First-principles data

| formula | symmetry | system | theory | remark | result | lab value |
|---|---|---|---|---|---|---|
| Sr2SiO4 | Fddd | - | GW (G₀W₀@r2SCAN) | - | computed Eg 6.12 eV | - |
| Cl6NaRb2Rh | P-3m1 | - | PET-OMat-S (machine-learned potential) | - | E_f -1.61 eV atom⁻¹ | - |
| Mg5Ta4 | I4/mmm | - | HSEsol | - | electronic DOS in a window of about ±0.4 eV centered on the Fermi energy 0.417 states/eV per atom | - |
| Ir2NiZr | P4/mmm | Ag_Ni center, 1 of 8 replaced | BLYP | doubtful: it includes the strain energy of another functional's geometry | substitution energy 1.14 eV | - |
| CoFeNi4 | Pmm2 | (110)-oriented surface, slab thickness = 6.0 Å | SOGGA | - | work function Φ 5.02 eV | - |
| Al3Co2Ru | P4/mmm | (110)-oriented surface, slab thickness = 6.1 Å | HSE06 | doubtful: the cells may be in different spin or electronic states, so their differences needn't come from the stated change | electronic DOS in a window of about ±0.2 eV centered on the Fermi energy 0.318 states/eV per atom | - |
| Hf2NiP | P-1 | As_P center, 1 of 8 replaced | r²SCAN | - | a-axis length 3.584 Å; b-axis lattice constant 5.169 Å; c-axis lattice parameter 7.422 Å; ⟨dNN⟩ (dopant site, 2-fold coordination) 2.366 Å; ΔV_atom/V_atom 0.739 % | - |
| monoclinic HfO2 | P21/c | (110) surface, 7.2 Å film | HSE06 | - | CBM depth below vacuum 1.62 eV | HfO2 (phase not stated): electron affinity = 2.5 eV |
| CoGaZr4 | P4/mcc | v_Co^0 center, 24-atom supercell, referenced to the pure elements | PET-OMat-S (machine-learned potential) | - | formation enthalpy 2.04 eV | - |
| Cd4S3Se2Zn | Cm | (010)-oriented surface, slab thickness = 6.2 Å | HSE06 | - | CBM depth below vacuum 3.71 eV | - |
| AlF7MgNa2 weberite | - | - | r²SCAN | - | a-axis length 7.028 Å; b-axis lattice constant 9.976 Å; c-axis lattice parameter 7.298 Å | a = 7.051, b = 9.968, c = 7.285 Å (diffraction, on the paper's own axes) |
| AgScSe2 | P212121 | (100)-oriented surface, slab thickness = 7.9 Å | HSE06 | - | CBM depth below vacuum 3.63 eV | - |
| CaFe2PSi | - | (100)-cut slab, ~8 Å thick, outermost Ca replaced by Ba | vdW-DF-cx | - | work function Φ 2.74 eV | - |
| Ga2S5 | C2/m | - | r2SCAN+D3(BJ) | - | mean S NN distance 2.293 Å | - |
| K3O9PbTa2 | P-3m1 | - | HSE12 | - | electronic DOS in a window of about ±0.4 eV centered on the Fermi energy 0.358 states/eV per atom | - |
| AlFeMnTi | F-43m | - | r²SCAN | doubtful | reflectivity R(λ = 589 nm) 47.73 %; refractive index n (λ = 193 nm) 1.308 | - |